BaAgP (I41md); HSE06; calculated E_gap 0.87 eV
copper(II) hexafluorotitanate (Fm-3m); PBEsol; calculated E_gap 0.00 eV
indium gallium phosphide (InGa3P4) (P3m1), at the lattice parameters of InGa3As4; vdW-DF-cx; calculated E_gap 0.26 eV
intermetallic RuAl2 (Fddd), at 8 GPa; LDA (remark: doubtful: the gap is so narrow that the bands may be crossed or inverted); calculated E_gap 0.10 eV [observed: RuAl2 (Fddd) at ambient pressure: band gap = 0.3 eV (polycrystal, 95% dense, Arrhenius fit of resistivity above 500 K)]
AgAlSTe (I212121); PBEsol; calculated E_gap 0.95 eV
layered MoLiO2 (R-3m); HSE06; calculated E_gap 0.00 eV
yttrium indium gallium nitride (Y2In2GaN5) (R-3m); HSE06; calculated E_gap 2.34 eV
rubidium potassium gallium fluoride (RbKGaF5) (Pmmm); HISS+SOC; calculated E_gap 9.13 eV